Calculated properties

1. Hg4ZnS4Te (space group Imm2): Stillinger-Weber (force field) softest optical mode frequency at q = 0 (negative if unstable) 29.56 1/cm
2. zinc-blende GaN (space group F-43m), -2% biaxial strain parallel to (110): r²SCAN+D3(BJ) cell volume per atom 11 Å3/atom; vs expt.: unstrained GaN (P63mc): volume 11.52 Å³/atom (diffraction)
3. Ir1 Mo1 (space group P4/mmm): MS-B86bl cell volume per atom 15 Å3/atom; vs expt.: Ir1 Mo1 (Pmma): volume 14.64 Å³/atom (diffraction)
4. O2 Si1 (space group I4/m): HSE06 cell volume per atom 9 Å3/atom; vs expt.: O2 Si1 (P3121): volume 12.58 Å³/atom (diffraction)
5. As4 Ga2 In5 Sb3 (space group R3m), -3.6% uniaxial strain parallel to [0001]: BEEF-vdW cell volume per atom 31 Å3/atom
6. Nb1 V2 W5 (space group I4/mmm): rMS-RPBEl calculated band gap 0.0 eV
7. Hg3 Se2 Te2 Zn1 (space group Cmm2): vdW-DF3-opt1 E_form -0.2 eV per atom
8. Si3CSn2 (space group Imm2), +1.5% biaxial strain in the (100) plane: r²SCAN cell volume per atom 21 Å3/atom
9. NbV2Au9 (space group P-3m1): r²SCAN net spin moment 0.8 μB/atom
10. Bi2Si2O7 (space group C2/m), at 12 GPa: r²SCAN static dielectric constant 16
11. hexagonal ZrO: OFR2 cell volume per atom 13 Å3/atom; vs expt.: ZrO (Fm-3m): volume 12.33 Å³/atom (diffraction)
12. Sc2Te (space group I4/mmm): r²SCAN+SOC cell volume per atom 23 Å3/atom
13. Mn1 Pt1 S4 (space group P2/m): HSE12s (remark: not the ground state) net spin moment 0.5 μB/atom
14. marcasite-type RuSb2 (space group Pnnm): r²SCAN cell volume per atom 22 Å3/atom; vs expt.: volume 21.05 Å³/atom (diffraction)
15. Al2 Cu1 Pd4 Zn1 (space group Cmmm): N12 N(E) within ~0.2 eV of E_F 0.373 states/eV per atom
16. Ga2GeTe4 (space group C2/m), on the lattice of Sc2GeTe4: TASK N(E) within ~0.2 eV of E_F 0.271 states/eV per atom